Computed values

chalcopyrite GaAgTe2 / B3LYP (remark: without LO-TO splitting) / top optical phonon: 191 cm-1
MoI2 [Cmce] / PBEsol / lattice constant a: 16.231 Å / lattice constant b: 12.544 Å / lattice constant c: 12.531 Å; vs measured: a = 15.803, b = 12.562, c = 12.562 Å (diffraction, on the paper's own axes)
thenardite (Na2SO4) / PBE+D3 / energy of formation: -1.88 eV/atom; vs measured: formation enthalpy -1387.1 kJ/mol (orthorhombic, 298 K)
Lu7CsSe11 [Cmce] / PBE0 / volume: 29.0 Å³/atom; vs measured: volume 28.19 Å³/atom (293 K, diffraction)
rutile MgF2 [P4_2/mnm], structure from r2SCAN relaxation / LC-ωPBE / calculated least direct gap: 15.30 eV; vs measured: band gap 12.0 eV
BaTe4O9 [C2/c] / BLYP / energy of formation: -1.34 eV/atom
Nb5Ge3 [I4/mcm] / r2SCAN+D3 / net moment: 0.00 μB/atom
Sc5Ge3 [P6_3/mcm] / r2SCAN / volume: 20.1 Å³/atom
villiaumite (NaF), structure from r2SCAN relaxation / r2SCAN with spin-orbit coupling / calculated band gap: 7.26 eV; vs measured: band gap 11.5 eV (approximate value)
MgNi3C [Pm-3m] / r2SCAN+rVV10 / volume: 10.8 Å³/atom
monoclinic CuF2 / r2SCAN+D4 / calculated least direct gap: 1.55 eV
MnBaO3 [P6_3mc], using the r2SCAN+U-optimized structure / PBEsol-1/2 / calculated band gap: 2.24 eV
spinel ZnCr2S4 [Fd-3m] / HSE06 (remark: the highest of several) / LO phonon at Γ: 405 cm⁻¹
wolframite NbInO4 / r2SCAN / cohesive energy: 5.88 eV per atom
δ-AlO2H [Pmn2_1] / B3LYP / volume: 7.3 Å³/atom; vs measured: volume 7.05 Å³/atom (diffraction)
ErSi [Cmcm] / revPBE+D3 / energy of formation: -0.93 eV/atom